{"compound": "Mg2HgZnTe4", "space_group": "R3m", "method": "RPBE", "remark": "doubtful: it includes the strain energy of another functional's geometry", "formation energy [eV/atom]": -0.6}
{"compound": "Si2Se3S", "space_group": "Cm", "method": "PET-OMAD-S+D3(BJ) (machine-learned potential)", "formation energy [eV/atom]": -0.4}
{"compound": "W4Te3Se5", "system": "sheet", "method": "PBE", "remark": "doubtful: it includes the strain energy of another functional's geometry", "formation energy [eV/atom]": -0.4}
{"compound": "LuAlO3", "space_group": "R3c", "method": "AM05", "formation energy [eV/atom]": -3.3}
{"compound": "Cs2PdHgICl5", "space_group": "I4mm", "method": "PBE", "formation energy [eV/atom]": -1.2}
{"compound": "In4As3P", "space_group": "P-43m", "method": "r²SCAN", "formation energy [eV/atom]": -0.4}
{"compound": "HfZr7C6N2", "space_group": "C2/m", "method": "PET-OMat-S (machine-learned potential)", "formation energy [eV/atom]": -1.2}
{"compound": "KNaTaNbO6", "space_group": "Pmmm", "method": "MACE-MPA-0 (machine-learned potential)", "formation energy [eV/atom]": -2.7}
{"compound": "Sn4Te3Se", "space_group": "Pm-3m", "method": "PET-MAD-S 1.6 (machine-learned potential)", "formation energy [eV/atom]": -0.3}
{"compound": "Mg2GeSiN4", "space_group": "P21", "method": "PET-OMat-S (machine-learned potential)", "formation energy [eV/atom]": -0.9}
{"compound": "HfZrTi6O16", "space_group": "Pmmm", "method": "PBEsol", "formation energy [eV/atom]": -3.2}
{"compound": "C54 TiSi2", "space_group": "Fddd", "expt.": "formation enthalpy = -160 kJ/mol (mass spectrometry)", "method": "PBE", "remark": "doubtful: it includes the strain energy of another functional's geometry", "formation energy [eV/atom]": -0.5}
{"compound": "Cu4SeSO10", "space_group": "Cm", "method": "PBE", "formation energy [eV/atom]": -0.7}
{"compound": "Ge4HfSn2SiO16", "space_group": "P1", "method": "PBEsol", "formation energy [eV/atom]": -1.9}
{"compound": "molybdomenite (PbSeO3)", "expt.": "formation enthalpy = -127.3 kcal/mol, or -1.104 eV/atom (298 K)", "method": "LDA", "remark": "doubtful: it includes the strain energy of another functional's geometry", "formation energy [eV/atom]": -1.1}
{"compound": "MgZn4S5", "space_group": "I-4", "method": "PBEsol+D3", "remark": "doubtful: it includes the strain energy of another functional's geometry", "formation energy [eV/atom]": -0.9}
{"compound": "GeSc2SeTe3", "space_group": "Imm2", "method": "rev-vdW-DF2", "remark": "doubtful: it includes the strain energy of another functional's geometry", "formation energy [eV/atom]": -0.9}
{"compound": "hexagonal Pd2Ge", "space_group": "P-62m", "method": "MS2", "remark": "doubtful: it includes the strain energy of another functional's geometry", "formation energy [eV/atom]": -0.6}
{"compound": "BaSr3In2Ta2O12", "space_group": "I4mm", "method": "PBE", "formation energy [eV/atom]": -2.6}
{"compound": "PdPtTe2", "space_group": "C2/m", "method": "PET-OMAD-S (machine-learned potential)", "formation energy [eV/atom]": -0.3}
{"compound": "MgNSe3", "space_group": "R-3", "system": "sheet, 1 layer", "method": "PET-OMat-S (machine-learned potential)", "remark": "doubtful: it includes the strain energy of another functional's geometry", "formation energy [eV/atom]": 0.0}
{"compound": "ScInO3", "space_group": "R3c", "method": "PBE", "formation energy [eV/atom]": -2.6}
{"compound": "Ba2ZrSnO6", "space_group": "Fm-3m", "method": "WC", "formation energy [eV/atom]": -2.9}
{"compound": "TiSn3S4TeSe3", "space_group": "R3m", "method": "PBE+rVV10L", "remark": "doubtful: it includes the strain energy of another functional's geometry", "formation energy [eV/atom]": -0.5}
{"compound": "NbRu3Al2", "space_group": "Cmmm", "method": "PBE", "remark": "doubtful: it includes the strain energy of another functional's geometry", "formation energy [eV/atom]": -0.6}
{"compound": "MgZnGeO4", "space_group": "Imma", "method": "RPBE", "remark": "doubtful: it includes the strain energy of another functional's geometry", "formation energy [eV/atom]": -1.7}
{"compound": "Sn2ZrPtS8", "system": "two-dimensional crystal", "method": "PET-MAD-S 1.6 (machine-learned potential)", "formation energy [eV/atom]": -0.8}
{"compound": "HfZrNbGeO8", "space_group": "P222", "method": "MACE-MPA-0 (machine-learned potential)", "formation energy [eV/atom]": -2.9}
{"compound": "Y2ZnCu", "space_group": "Fm-3m", "method": "MS2", "formation energy [eV/atom]": -0.3}
{"compound": "Sn3Ge3P5N3", "space_group": "P-6", "method": "MACE-MPA-0 (machine-learned potential)", "remark": "doubtful: it relaxed to a cell whose proportions differ from the given one's by over 8%", "formation energy [eV/atom]": 0.3}
{"compound": "InSbTe2Se", "system": "two-dimensional crystal", "method": "PBE", "formation energy [eV/atom]": -0.2}
{"compound": "BiGaCS", "space_group": "R3m", "method": "SevenNet-l3i5+D3(BJ) (machine-learned potential)", "formation energy [eV/atom]": 0.2}